Calculated properties

crystal, symmetry, functional, remark, result, measured
monoclinic ZnMnF5, No. 15, HSE06, -, calculated minimum direct band gap 3.96 eV, -
monoclinic K4Sr2TiP4, No. 9, HSE06, -, calculated minimum direct band gap 2.20 eV; calculated band gap in the presence of spin-orbit coupling 2.14 eV, -
hexagonal Na3LuSi2O7, No. 176, HSE06, -, calculated minimum direct band gap 5.71 eV; calculated band gap in the presence of spin-orbit coupling 5.54 eV, -
K2Ag2TiS4, P42/mcm, HSE06, -, calculated minimum direct band gap 2.69 eV; calculated band gap in the presence of spin-orbit coupling 2.29 eV, -
monoclinic UTa2O8, No. 12, HSE06, -, calculated minimum direct band gap 4.06 eV; calculated band gap in the presence of spin-orbit coupling 3.81 eV; calculated lowest direct energy gap with spin–orbit effects 3.86 eV, -
tetragonal ordered RbMg0.5Cd0.5Bi, No. 115, HSE06, -, calculated minimum direct band gap 0.46 eV; calculated band gap in the presence of spin-orbit coupling 0.00 eV, -
cubic HeAs2O3, No. 227, HSE06, -, calculated minimum direct band gap 5.47 eV; calculated band gap in the presence of spin-orbit coupling 5.27 eV, -
Na3Sc3RuO8, R-3m, HSE06, -, calculated minimum direct band gap 2.12 eV, -
xenotime YPO4, I41/amd, GW (G₀W₀@r2SCAN), -, calculated minimum direct band gap 9.29 eV; renormalisation factor Z at the valence-band maximum 0.80; spectral weight of the quasiparticle peak at the CBM 0.85; calculated band gap in the presence of spin-orbit coupling 9.25 eV; calculated lowest direct energy gap with spin–orbit effects 9.29 eV, "optical gap 8.55 eV (powder, 7 K, exciton peak in VUV luminescence excitation spectrum)"
GdTmAg2O4, P-3m1, HSE06, 4f levels left out, calculated minimum direct band gap 3.82 eV, -
orthorhombic Al2SnO4, No. 40, HSE06, -, calculated minimum direct band gap 4.73 eV; calculated band gap in the presence of spin-orbit coupling 4.66 eV; calculated lowest direct energy gap with spin–orbit effects 4.72 eV, -
orthorhombic CuInSb2S5, No. 36, HSE06, -, calculated minimum direct band gap 1.41 eV; calculated band gap in the presence of spin-orbit coupling 1.38 eV; calculated lowest direct energy gap with spin–orbit effects 1.38 eV, -
monoclinic CdGeI4, No. 12, HSE06, -, calculated minimum direct band gap 2.87 eV; calculated band gap in the presence of spin-orbit coupling 2.61 eV; calculated lowest direct energy gap with spin–orbit effects 2.75 eV, -
cubic Bi13O20, No. 197, HSE06, -, calculated minimum direct band gap 2.27 eV; calculated band gap in the presence of spin-orbit coupling 1.49 eV, -
monoclinic Ag2F3, No. 15, HSE06, -, calculated minimum direct band gap 2.35 eV, -
α-TeO2, No. 92, HSE06, -, calculated minimum direct band gap 4.22 eV; calculated band gap in the presence of spin-orbit coupling 4.06 eV; calculated lowest direct energy gap with spin–orbit effects 4.12 eV, "smallest direct gap 3.79 eV (alpha-TeO2 (paratellurite), powder, diffuse reflectance spectroscopy), band gap 3.58 eV (powder, 295 K, diffuse reflectance)"